According to r2SCAN, Cs2LaI3Br2 [#63] has a magnetic moment of 0.00 μ_B/atom.

At the r2SCAN level, NaBiF4 [#123] shows a density of 6.01 g/cm³ and an energy of cohesion of 3.89 eV/atom.

At the at 0 K, r2SCAN level, Mg2SnGeP4 [I-4] shows a largest clamped electro-optic coefficient of 3.43 pm/V, a constant-strain EO figure of merit n³r in the most favorable direction of 81.9 pm/V and a maximum clamped n³r/ε (ε along the applied field) of 7.68 pm/V.

According to r2SCAN, Sr3Cu3ZnH [R3m] has a density of 4.54 g/cm³, an energy of cohesion of 2.76 eV/atom and a density of states at the Fermi level of 0.47 per eV per atom.

According to r2SCAN+rVV10, In2Te5(I) has a V/N of 35.1 Å³ per atom. Experimentally, In2Te5 (C2/c) has a volume of 35.19 Å³/atom (diffraction).

According to r2SCAN+rVV10, SrSnP2Se6 [#4] has a density of 4.70 g/cm³, a formation energy ΔEcp relative to the most competing phases of 12 meV/atom and an energy of cohesion of 3.58 eV/atom.

According to r2SCAN, TiBeB [P-6m2] has an E_f of -0.58 eV/atom.

According to r2SCAN, BaSrBiTaO6 [P21] has an E_f of -2.77 eV/atom.